Q: What does HSE06+D3 give for berndtite (SnS₂) (P3̄m1) (+1.6% biaxial strain in the (10-10) plane)?
A: The calculated direct band gap is 2.779 eV, the strain energy per atom is 2.431 meV/atom and the average in-plane stress (tensile positive) is 1.098 GPa.
In experiments on unstrained SnS2 (P-3m1), the smallest direct gap is 2.88 eV (optical measurement).

Task: estimate the DFT-PBEsol result for wurtzite GaP (P6₃mc) (-2.25% biaxial strain in the (11-20) plane, other dimensions held).
Answer: calculated direct band gap 1.211 eV
As measured, GaP (P63mc) has a band gap of 2.19 eV (nanostructure, film, 10 K, photoluminescence excitation).